Calculated properties

At the SevenNet-0 (machine-learned potential) level, trigonal La2Al2PbGe3 (space group P3m1) shows a shear modulus (Hill average) of 8.67 GPa, a Young's modulus (Hill average) of 24.62 GPa, a highest zone-centre vibration of the computed cell of 235.3 cm⁻¹, an energy of mixing from LaAlGe2 and LaAlPb2 in the P-3m1 structure of 29.01 meV/atom, a Poisson's ratio (Hill average) of 0.420 and a longitudinal speed of sound in a polycrystal of 3.205 km/s. According to SevenNet-l3i5 (machine-learned potential), cubic Na2LiCoH6 (space group Fm-3m) has a shear modulus (Hill average) of 35.69 GPa, a Young's modulus (Hill average) of 89.26 GPa, an elastic constant C11 of 115.6 GPa, an elastic constant C12 of 31.70 GPa, an elastic constant C44 of 32.04 GPa and a Poisson's ratio (Hill average) of 0.251. According to SevenNet-0+D3(BJ) (machine-learned potential), rhombohedral Ga2Al2NP3 (space group R3m) has a shear modulus (Hill average) of 32.73 GPa, a Young's modulus (Hill average) of 87.85 GPa, an elastic constant C11 of 125.8 GPa, an elastic constant C12 of 68.67 GPa, an elastic constant C13 of 67.20 GPa and an elastic constant C33 of 190.4 GPa. According to PET-OMat-S (machine-learned potential), triclinic CuAgAl2S2Te2 (space group P1) has a shear modulus (Hill average) of 22.12 GPa, a Young's modulus (Hill average) of 58.60 GPa, a highest zone-centre vibration of the computed cell of 398.7 cm⁻¹, an energy of mixing from CuAlSTe and AgAlSTe in the Cc structure of 8.806 meV/atom, a Poisson's ratio (Hill average) of 0.324 and a longitudinal speed of sound in a polycrystal of 4.288 km/s. At the PET-OMAD-S (machine-learned potential) level, tetragonal Ru2IrSi3 (space group P4/mmm) shows a shear modulus (Hill average) of 89.12 GPa, a Young's modulus (Hill average) of 239.7 GPa, an elastic constant C11 of 357.4 GPa, an elastic constant C12 of 222.1 GPa, an elastic constant C13 of 189.7 GPa and an elastic constant C33 of 398.6 GPa. According to PBEsol, rhombohedral KNaBeGeCl6 (space group R3) has a shear modulus (Hill average) of 4.43 GPa, a Young's modulus (Hill average) of 11.95 GPa, an elastic constant C11 of 23.08 GPa, an elastic constant C12 of 12.51 GPa, an elastic constant C13 of 10.03 GPa and an elastic constant C33 of 13.60 GPa. According to PBEsol, cubic ZrAuAl (space group F-43m) has a shear modulus (Hill average) of 57.43 GPa, a Young's modulus (Hill average) of 149.9 GPa, an elastic constant C11 of 192.0 GPa, an elastic constant C12 of 96.65 GPa, an elastic constant C44 of 65.04 GPa and a Poisson's ratio (Hill average) of 0.305. According to SevenNet-l3i5 (machine-learned potential), tetragonal CaAg2GeSi (space group I4mm) has a shear modulus (Hill average) of 23.01 GPa, a Young's modulus (Hill average) of 62.25 GPa, an elastic constant C11 of 99.01 GPa, an elastic constant C12 of 45.14 GPa, an elastic constant C13 of 59.63 GPa and an elastic constant C33 of 115.2 GPa. According to MACE-MPA-0 (machine-learned potential), rhombohedral TaNiSi (space group R-3m) has a shear modulus (Hill average) of 26.63 GPa, a Young's modulus (Hill average) of 75.96 GPa, an elastic constant C11 of 187.4 GPa, an elastic constant C12 of 144.5 GPa, an elastic constant C13 of 168.9 GPa and an elastic constant C33 of 261.5 GPa. According to PET-MAD-S 1.6 (machine-learned potential), monoclinic In2Ga2BNP4 (space group Cm) has a shear modulus (Hill average) of 49.89 GPa, a Young's modulus (Hill average) of 126.4 GPa, a highest zone-centre vibration of the computed cell of 835.9 cm⁻¹, an energy of mixing from Ga4BNP4 and In4BNP4 in the Cm structure of 38.77 meV/atom, a Poisson's ratio (Hill average) of 0.267 and a longitudinal speed of sound in a polycrystal of 5.766 km/s. According to PET-OMat-S (machine-learned potential), hexagonal Ru4Rh3 (space group P6_3/m) has a shear modulus (Hill average) of 141.4 GPa, a Young's modulus (Hill average) of 361.9 GPa, an elastic constant C11 of 475.1 GPa, an elastic constant C12 of 164.5 GPa, an elastic constant C13 of 163.1 GPa and an elastic constant C33 of 535.2 GPa. According to MACE-MPA-0 (machine-learned potential), monoclinic Ca3EuP2Br2 (space group Pm) has a shear modulus (Hill average) of 20.59 GPa, a Young's modulus (Hill average) of 52.05 GPa, a highest zone-centre vibration of the computed cell of 268.2 cm⁻¹, an energy of mixing from Eu2PBr and Ca2PBr in the R-3m structure of 3.853 meV/atom, a Poisson's ratio (Hill average) of 0.264 and a longitudinal speed of sound in a polycrystal of 4.230 km/s. According to MEAM (force field), rhombohedral Ti6Ni7 (space group R-3m) has a shear modulus (Hill average) of 62.95 GPa, a Young's modulus (Hill average) of 164.8 GPa, an elastic constant C11 of 247.0 GPa, an elastic constant C12 of 104.8 GPa, an elastic constant C13 of 89.77 GPa and an elastic constant C33 of 231.0 GPa. At the SevenNet-l3i5 (machine-learned potential) level, monoclinic Fe2Pt2PdNi (space group Cm) shows a shear modulus (Hill average) of 61.68 GPa, a Young's modulus (Hill average) of 167.0 GPa, a Poisson's ratio (Hill average) of 0.354, a longitudinal speed of sound in a polycrystal of 4.503 km/s, a transverse speed of sound in a polycrystal of 2.141 km/s and an elastic Debye temperature of 299.5 K. According to PBEsol, orthorhombic Ti3Fe5RuSi3 (space group Imm2) has a shear modulus (Hill average) of 151.3 GPa, a Young's modulus (Hill average) of 378.2 GPa, a highest zone-centre vibration of the computed cell of 406.5 cm⁻¹, an energy of mixing from TiFe2Si and TiRu2Si in the Fm-3m structure of 20.58 meV/atom, a Poisson's ratio (Hill average) of 0.250 and a longitudinal speed of sound in a polycrystal of 7.874 km/s. According to EAM (force field), tetragonal Pt4Ni5PdCu2 (space group I4mm) has a shear modulus (Hill average) of 53.48 GPa, a Young's modulus (Hill average) of 145.8 GPa, a highest zone-centre vibration of the computed cell of 262.5 cm⁻¹, an energy of mixing from Pt2Pd3Cu and Pt2Ni3Cu in the P4/mmm structure of -0.939 meV/atom, a Poisson's ratio (Hill average) of 0.363 and a longitudinal speed of sound in a polycrystal of 4.154 km/s. At the MACE-MPA-0+D3(BJ) (machine-learned potential) level, monoclinic Rh2BiPS2 (space group P2_1) shows a shear modulus (Hill average) of 64.56 GPa, a Young's modulus (Hill average) of 169.1 GPa, a highest zone-centre vibration of the computed cell of 342.1 cm⁻¹, an energy of mixing from RhBiS and RhPS in the P213 structure of 85.76 meV/atom, a Poisson's ratio (Hill average) of 0.310 and a longitudinal speed of sound in a polycrystal of 5.366 km/s. According to MEAM (force field), tetragonal TiPt7 (space group I4/mmm) has a shear modulus (Hill average) of 73.25 GPa, a Young's modulus (Hill average) of 201.6 GPa, a Poisson's ratio (Hill average) of 0.376, a longitudinal speed of sound in a polycrystal of 4.365 km/s, a transverse speed of sound in a polycrystal of 1.946 km/s and an elastic Debye temperature of 264.1 K. At the PET-OMat-S (machine-learned potential) level, monoclinic Cd6Te4SSe (space group Cm) shows a shear modulus (Hill average) of 13.39 GPa, a Young's modulus (Hill average) of 35.95 GPa, a highest zone-centre vibration of the computed cell of 234.2 cm⁻¹, an energy of mixing from Cd6S5Se and Cd6Te5Se in the Cm structure of 10.89 meV/atom, a Poisson's ratio (Hill average) of 0.342 and a longitudinal speed of sound in a polycrystal of 3.224 km/s. At the PET-OMat-S (machine-learned potential) level, orthorhombic Sc3Mn2IrSn3 (space group Amm2) shows a shear modulus (Hill average) of 42.54 GPa, a Young's modulus (Hill average) of 108.8 GPa, a highest zone-centre vibration of the computed cell of 234.2 cm⁻¹, a Poisson's ratio (Hill average) of 0.279, a longitudinal speed of sound in a polycrystal of 4.353 km/s and a transverse speed of sound in a polycrystal of 2.410 km/s. According to EAM (force field), Co2NiPt7Pd2 (space group I4mm) has a shear modulus (Hill average) of 68.11 GPa, a Young's modulus (Hill average) of 187.6 GPa, a highest zone-centre vibration of the computed cell of 235.9 cm⁻¹, a Poisson's ratio (Hill average) of 0.377, a longitudinal speed of sound in a polycrystal of 4.439 km/s and a transverse speed of sound in a polycrystal of 1.973 km/s. According to PET-OMat-S (machine-learned potential), tetragonal Au3In4Sn2 (space group I-4m2) has a shear modulus (Hill average) of 15.13 GPa, a Young's modulus (Hill average) of 40.85 GPa, an elastic constant C11 of 66.46 GPa, an elastic constant C12 of 34.83 GPa, an elastic constant C13 of 35.32 GPa and an elastic constant C33 of 63.36 GPa. According to PET-OMat-S (machine-learned potential), MnP-type nickel monosilicide has a shear modulus (Hill average) of 62.53 GPa, a Young's modulus (Hill average) of 166.5 GPa, a Poisson's ratio (Hill average) of 0.331, a longitudinal speed of sound in a polycrystal of 6.455 km/s, a transverse speed of sound in a polycrystal of 3.243 km/s and an elastic Debye temperature of 471.4 K. Experiment gives it a Debye temperature of 497 K (single crystal, calorimetric, T^3 term of the low-temperature specific heat). Experiment gives NiSi (Pnma) a Young's modulus of 132 GPa (average for polycrystalline thin film). According to MEAM (force field), hexagonal FeCo9 (space group P-6m2) has a shear modulus (Hill average) of 82.35 GPa, a Young's modulus (Hill average) of 216.9 GPa, an elastic constant C11 of 315.3 GPa, an elastic constant C12 of 144.4 GPa, an elastic constant C13 of 127.6 GPa and an elastic constant C33 of 349.9 GPa. At the PET-OMAD-S+D3(BJ) (machine-learned potential) level, YAsS4 (space group P-1) shows a shear modulus (Hill average) of 15.23 GPa, a Young's modulus (Hill average) of 38.61 GPa and a Poisson's ratio (Hill average) of 0.268. At the Stillinger-Weber (force field) level, monoclinic Hg8Se3STe4 (space group C2) shows a shear modulus (Hill average) of 16.55 GPa, a Young's modulus (Hill average) of 44.53 GPa, a highest zone-centre vibration of the computed cell of 323.8 cm⁻¹, an energy of mixing from Hg2SeTe and Hg2STe in the I-42d structure of 0.861 meV/atom, a Poisson's ratio (Hill average) of 0.345 and a longitudinal speed of sound in a polycrystal of 2.932 km/s. At the PET-OMAD-S (machine-learned potential) level, hexagonal Sc2InSe (space group P6_3/mmc) shows a shear modulus (Hill average) of 39.29 GPa, a Young's modulus (Hill average) of 99.99 GPa, an elastic constant C11 of 107.4 GPa, an elastic constant C12 of 47.29 GPa, an elastic constant C13 of 56.80 GPa and an elastic constant C33 of 127.3 GPa. At the MACE-MPA-0 (machine-learned potential) level, orthorhombic RuPN (space group Pmn2_1) shows a shear modulus (Hill average) of 38.98 GPa, a Young's modulus (Hill average) of 106.6 GPa, a highest zone-centre vibration of the computed cell of 346.1 cm⁻¹, an energy of mixing from RuN2 and RuP2 in the Pnnm structure of 80.19 meV/atom, a Poisson's ratio (Hill average) of 0.367 and a longitudinal speed of sound in a polycrystal of 5.220 km/s. According to PET-OMat-S+D3(BJ) (machine-learned potential), monoclinic RbAgAu2Se2 (space group C2/m) (remark: doubtful: it relaxed to a cell whose proportions differ from the given one's by over 8%) has a shear modulus (Hill average) of 8.71 GPa, a Young's modulus (Hill average) of 22.39 GPa, a highest zone-centre vibration of the computed cell of 246.9 cm⁻¹, a Poisson's ratio (Hill average) of 0.285, a longitudinal speed of sound in a polycrystal of 1.976 km/s and a transverse speed of sound in a polycrystal of 1.084 km/s. At the MACE-MPA-0 (machine-learned potential) level, monoclinic YCoNi3Sn6 (space group Cm) shows a shear modulus (Hill average) of 36.30 GPa, a Young's modulus (Hill average) of 95.60 GPa, a highest zone-centre vibration of the computed cell of 228.0 cm⁻¹, an energy of mixing from YCo4Sn6 and YNi4Sn6 in the I-42m structure of -4.290 meV/atom, a Poisson's ratio (Hill average) of 0.317 and a longitudinal speed of sound in a polycrystal of 4.117 km/s. At the PET-OMAD-S (machine-learned potential) level, Ba4TeSe3 (space group Im-3m) shows a shear modulus (Hill average) of 19.66 GPa, a Young's modulus (Hill average) of 50.55 GPa, a highest zone-centre vibration of the computed cell of 123.0 cm⁻¹, a Poisson's ratio (Hill average) of 0.286, a longitudinal speed of sound in a polycrystal of 3.321 km/s and a transverse speed of sound in a polycrystal of 1.819 km/s. According to PET-MAD-S 1.6 (machine-learned potential), rhombohedral ZrTi3V6Ir2 (space group R3m) has a shear modulus (Hill average) of 56.29 GPa, a Young's modulus (Hill average) of 151.0 GPa, a highest zone-centre vibration of the computed cell of 353.9 cm⁻¹, an energy of mixing from Zr2V3Ir and Ti2V3Ir in the R-3m structure of 6.865 meV/atom, a Poisson's ratio (Hill average) of 0.341 and a longitudinal speed of sound in a polycrystal of 5.315 km/s.